Computed values

At the r2SCAN meta-GGA level, Cd3Zn2Se3Te2 in Cm (-1.5% uniaxial deformation along [100]) shows a length of lattice vector a of 22.22 angstrom, a b lattice parameter of 4.320 angstrom, a cell length c of 6.148 angstrom, a ρ_calc of 5.600 g/cm³, a mean distance to the closest neighbouring atom of 2.566 angstrom and a minimum first-shell coordination distance d_min of Se of 2.451 angstrom. At the HSE06+D3 level, C6Br6 in P21/c ((100) in-plane biaxial strain of -0.75%) shows a length of lattice vector a of 8.655 angstrom, a b lattice parameter of 4.135 angstrom, a cell length c of 17.16 angstrom, a ρ_calc of 3.336 g/cm³, a mean distance to the closest neighbouring atom of 1.634 angstrom and a minimum first-shell coordination distance d_min of C of 1.397 angstrom. According to r2SCAN meta-GGA, LaY2ScP4 in Imma ((001) in-plane biaxial strain of -1.5%) has a length of lattice vector a of 7.959 angstrom, a b lattice parameter of 11.24 angstrom, a cell length c of 8.157 angstrom, a ρ_calc of 4.419 g/cm³, a mean distance to the closest neighbouring atom of 2.794 angstrom and a minimum first-shell coordination distance d_min of Sc of 2.812 angstrom. At the r2SCAN meta-GGA level, Ag8CuIn3 in P3m1 shows a length of lattice vector a of 3.008 angstrom, a cell length c of 28.81 angstrom, a ρ_calc of 9.349 g/cm³ and a mean distance to the closest neighbouring atom of 2.855 angstrom. At the HSE06+D3 level, CIF3 in Cmc21 ((010) in-plane biaxial strain of +1.5%) shows a length of lattice vector a of 8.211 angstrom, a b lattice parameter of 10.74 angstrom, a cell length c of 4.995 angstrom, a ρ_calc of 2.953 g/cm³, a mean distance to the closest neighbouring atom of 1.495 angstrom and a minimum first-shell coordination distance d_min of C of 1.334 angstrom. According to r2SCAN meta-GGA, In4NPAs2 in P3m1 (under 2 GPa) has a length of lattice vector a of 4.048 angstrom, a cell length c of 13.37 angstrom, a ρ_calc of 5.726 g/cm³, a mean distance to the closest neighbouring atom of 2.419 angstrom, a minimum first-shell coordination distance d_min of P of 2.504 angstrom and a longest P–neighbour distance in the first coordination sphere of 2.529 angstrom. At the HSE06+D3 level, C14H8O2 in P21/c shows a length of lattice vector a of 7.710 angstrom, a b lattice parameter of 3.994 angstrom, a cell length c of 15.64 angstrom, a ρ_calc of 1.471 g/cm³, a mean distance to the closest neighbouring atom of 1.157 angstrom and a conventional unit cell angle β of 102.6 deg. According to r2SCAN meta-GGA, Hg3Mg5S7Se in P3m1 ((0001) in-plane biaxial strain of +2%) has a length of lattice vector a of 4.194 angstrom, a cell length c of 26.08 angstrom, a ρ_calc of 4.291 g/cm³, a mean distance to the closest neighbouring atom of 2.491 angstrom, a minimum first-shell coordination distance d_min of Se of 2.548 angstrom and a longest Se–neighbour distance in the first coordination sphere of 2.690 angstrom. According to GGA-PBEsol, FeCo2Ga3 in P4/mmm ((001) in-plane biaxial strain of +1%) has a length of lattice vector a of 2.872 angstrom, a cell length c of 8.432 angstrom, a ρ_calc of 9.141 g/cm³, a mean distance to the closest neighbouring atom of 2.462 angstrom, a minimum first-shell coordination distance d_min of Fe of 2.461 angstrom and a longest Fe–neighbour distance in the first coordination sphere of 2.461 angstrom. At the HSE06 hybrid DFT level, NaSrRhF6 in P312 ((0001) in-plane biaxial strain of +0.8%) shows a length of lattice vector a of 5.590 angstrom, a cell length c of 5.107 angstrom, a ρ_calc of 3.935 g/cm³, a mean distance to the closest neighbouring atom of 2.067 angstrom, a minimum first-shell coordination distance d_min of Rh of 1.982 angstrom and a longest Rh–neighbour distance in the first coordination sphere of 1.982 angstrom. At the r2SCAN meta-GGA level, L12 FePd3 (spin-restricted) shows a length of lattice vector a of 3.810 angstrom, a ρ_calc of 11.26 g/cm³ and a mean distance to the closest neighbouring atom of 2.694 angstrom. Experimentally, FePd3 (AuCu3 type, Pm-3m) has a = 3.852 Å (296 K, ordered, about 12% Pd on Fe sites, neutron powder diffraction). According to HSE06 hybrid DFT, CsCu2P in I41/amd has a length of lattice vector a of 7.638 angstrom, a cell length c of 8.445 angstrom, a ρ_calc of 3.923 g/cm³, a mean distance to the closest neighbouring atom of 2.561 angstrom, a minimum first-shell coordination distance d_min of Cu of 2.182 angstrom and a longest Cu–neighbour distance in the first coordination sphere of 2.182 angstrom. At the HSE06 hybrid DFT level, palmierite-type Ba3Nb2O8 in R-3m (at 3 GPa) shows a length of lattice vector a of 5.978 angstrom, a cell length c of 21.13 angstrom, a ρ_calc of 5.529 g/cm³, a mean distance to the closest neighbouring atom of 2.009 angstrom, a minimum first-shell coordination distance d_min of Nb of 1.821 angstrom and a longest Nb–neighbour distance in the first coordination sphere of 1.836 angstrom. In experiments on Ba3Nb2O8 (R-3m) at ambient pressure, a = 6.048, c = 21.289 Å (diffraction). At the r2SCAN meta-GGA level, V3Zn2 in I4/mmm shows a length of lattice vector a of 2.531 angstrom, a cell length c of 20.87 angstrom, a ρ_calc of 7.044 g/cm³, a mean distance to the closest neighbouring atom of 2.531 angstrom, a minimum first-shell coordination distance d_min of V of 2.531 angstrom and a longest V–neighbour distance in the first coordination sphere of 2.762 angstrom. At the GGA-PBEsol level, Fe6Cu3PdNi2 in P4/mmm ((001) in-plane biaxial strain of -0.75%) shows a length of lattice vector a of 2.509 angstrom, a cell length c of 21.77 angstrom, a ρ_calc of 9.082 g/cm³, a mean distance to the closest neighbouring atom of 2.494 angstrom, a minimum first-shell coordination distance d_min of Ni of 2.479 angstrom and a longest Ni–neighbour distance in the first coordination sphere of 2.509 angstrom. According to r2SCAN meta-GGA, InGaSe2 in P4/mmm has a length of lattice vector a of 4.028 angstrom, a cell length c of 5.670 angstrom, a ρ_calc of 6.183 g/cm³ and a mean distance to the closest neighbouring atom of 2.835 angstrom. At the r2SCAN meta-GGA level, Ti4BC in Imma (under 8 GPa) shows a length of lattice vector a of 6.029 angstrom, a b lattice parameter of 6.114 angstrom, a cell length c of 8.612 angstrom, a ρ_calc of 4.484 g/cm³, a mean distance to the closest neighbouring atom of 2.104 angstrom and a minimum first-shell coordination distance d_min of Ti of 2.096 angstrom. According to r2SCAN meta-GGA, Ca3Ga4Si2 in C2/m (-2% uniaxial deformation along [100]) has a length of lattice vector a of 11.17 angstrom, a b lattice parameter of 4.159 angstrom, a cell length c of 8.463 angstrom, a ρ_calc of 3.878 g/cm³, a mean distance to the closest neighbouring atom of 2.644 angstrom and a minimum first-shell coordination distance d_min of Ga of 2.388 angstrom. At the GGA-PBEsol level, FePd4Zn in P4/mmm (remark: not the ground state) shows a length of lattice vector a of 2.797 angstrom, a cell length c of 10.63 angstrom, a ρ_calc of 10.92 g/cm³, a mean distance to the closest neighbouring atom of 2.587 angstrom, a minimum first-shell coordination distance d_min of Fe of 2.578 angstrom and a longest Fe–neighbour distance in the first coordination sphere of 2.797 angstrom. According to GGA-PBEsol, AuSn4InSb4 in P2 (-1% uniaxial deformation along [001]) has a length of lattice vector a of 6.606 angstrom, a b lattice parameter of 6.550 angstrom, a cell length c of 6.571 angstrom, a ρ_calc of 8.024 g/cm³, a mean distance to the closest neighbouring atom of 2.916 angstrom and a minimum first-shell coordination distance d_min of Sb of 2.917 angstrom. According to r2SCAN meta-GGA, rock salt SrO has a length of lattice vector a of 5.170 angstrom, a ρ_calc of 4.982 g/cm³ and a mean distance to the closest neighbouring atom of 2.585 angstrom. Experiment gives it a = 5.16 Å (rocksalt, 298 K) and a density of 5.1 g/cm³ (cubic, 298 K). According to GGA-PBEsol, Pt5Ni in P4/mmm (spins alternating (001) planes) has a length of lattice vector a of 2.743 angstrom, a cell length c of 11.38 angstrom, a ρ_calc of 20.05 g/cm³ and a mean distance to the closest neighbouring atom of 2.662 angstrom. At the r2SCAN meta-GGA level, SrSn3Ti4O12 in Amm2 shows a length of lattice vector a of 7.631 angstrom, a b lattice parameter of 7.593 angstrom, a cell length c of 9.207 angstrom, a ρ_calc of 5.150 g/cm³, a mean distance to the closest neighbouring atom of 1.960 angstrom and a minimum first-shell coordination distance d_min of Sn of 2.266 angstrom. According to HSE06 hybrid DFT, CaZnSiGeN4 in I-4 (-1% biaxial strain in the (001) plane) has a length of lattice vector a of 4.814 angstrom, a cell length c of 8.187 angstrom, a ρ_calc of 4.589 g/cm³, a mean distance to the closest neighbouring atom of 1.882 angstrom, a minimum first-shell coordination distance d_min of Zn of 2.146 angstrom and a longest Zn–neighbour distance in the first coordination sphere of 2.146 angstrom. At the r2SCAN meta-GGA level, La3Ni2O6 in I4/mmm shows a length of lattice vector a of 3.932 angstrom, a cell length c of 19.50 angstrom, a ρ_calc of 6.939 g/cm³, a mean distance to the closest neighbouring atom of 2.160 angstrom, a minimum first-shell coordination distance d_min of Ni of 1.966 angstrom and a longest Ni–neighbour distance in the first coordination sphere of 1.966 angstrom. In the lab, it shows a = 3.969, c = 19.315 Å (298 K, diffraction). At the r2SCAN meta-GGA level, Sr2NiTeO6 in I4/m (remark: not the ground state) shows a length of lattice vector a of 5.552 angstrom, a cell length c of 8.027 angstrom, a ρ_calc of 6.141 g/cm³ and a mean distance to the closest neighbouring atom of 2.071 angstrom. Measurements on Sr2NiTeO6 (monoclinic distorted perovskite, C2/m) find a density of 6.15 g/cm³ (X-ray density, X-ray diffraction). According to r2SCAN meta-GGA, Ag3Al5 in Cm (+1% biaxial strain in the (001) plane) has a length of lattice vector a of 18.08 angstrom, a b lattice parameter of 2.952 angstrom, a cell length c of 4.970 angstrom, a ρ_calc of 5.764 g/cm³, a mean distance to the closest neighbouring atom of 2.756 angstrom and a minimum first-shell coordination distance d_min of Ag of 2.724 angstrom. According to r2SCAN meta-GGA, Ni12AlSi3 in P4/mmm (+3% uniaxial deformation along [001]) has a length of lattice vector a of 3.445 angstrom, a cell length c of 14.34 angstrom, a ρ_calc of 7.959 g/cm³, a mean distance to the closest neighbouring atom of 2.436 angstrom, a minimum first-shell coordination distance d_min of Al of 2.436 angstrom and a longest Al–neighbour distance in the first coordination sphere of 2.535 angstrom. According to HSE06 hybrid DFT, baddeleyite-type TiO2 in P21/c has a length of lattice vector a of 4.796 angstrom, a b lattice parameter of 4.848 angstrom, a cell length c of 5.025 angstrom, a ρ_calc of 4.611 g/cm³, a mean distance to the closest neighbouring atom of 1.895 angstrom and a conventional unit cell angle β of 100.0 deg. Experimentally, it has a density of 4.72 g/cm³ (akaogiite). According to r2SCAN meta-GGA, MgLaLuO4 in Aem2 has a length of lattice vector a of 5.567 angstrom, a b lattice parameter of 5.414 angstrom, a cell length c of 11.91 angstrom, a ρ_calc of 7.442 g/cm³, a mean distance to the closest neighbouring atom of 2.075 angstrom and a minimum first-shell coordination distance d_min of Mg of 1.962 angstrom. At the HSE06 hybrid DFT level, K3NaAu2As2 in Pm (at 4 GPa) shows a length of lattice vector a of 5.837 angstrom, a b lattice parameter of 5.811 angstrom, a cell length c of 6.088 angstrom, a ρ_calc of 5.658 g/cm³, a mean distance to the closest neighbouring atom of 2.824 angstrom and a minimum first-shell coordination distance d_min of As of 2.485 angstrom. At the r2SCAN meta-GGA level, RbRaF6 in Pm-3 shows a length of lattice vector a of 5.190 angstrom, a ρ_calc of 5.055 g/cm³ and a mean distance to the closest neighbouring atom of 2.257 angstrom.